First-principles data

revTPSS run on ZnAl2O4 spinel [Fd-3m] finished: formation enthalpy = -2.66 eV atom⁻¹; vs measured: formation enthalpy -2071 kJ/mol (298 K)
HSEsol run on olivine-type beryllium aluminium oxide finished: formation enthalpy = -3.19 eV atom⁻¹; vs measured: formation enthalpy -2301 kJ/mol (298 K, Kubaschewski's thermochemical tables)
rVV10 run on B3 Cs1 Ge1 O7 [Pna21, #33] finished: calculated direct gap E_g^dir = 4.29 eV; vs measured: band gap 5.76 eV
CAM-B3LYP run on scheelite-type lead tungsten oxide, structure relaxed at the r²SCAN level finished: calculated direct gap E_g^dir = 7.46 eV; vs measured: band gap 4.7 eV (thermoluminescence and photocurrent)
DFT-HSE06 run on rutile cobaltous fluoride finished: unit-cell edge length a = 4.714 Å, unit cell dimension c = 3.187 Å; vs measured: a = 4.7, c = 3.19 Å (rutile)
r2SCAN0 run on zincochromite (zinc chromite) finished: elastic stiffness coefficient c33 = 305 GPa, elastic stiffness coefficient c44 = 107 GPa, elastic stiffness coefficient c66 = 107 GPa
B3LYP run on Ni3(BO3)2 [Pnnm] finished: calculated E_gap = 4.63 eV
optB88-vdW run on Eu1 Ge1 K1 S4 [P21, #4] finished: net magnetic moment μ = 0.86 μ_B/atom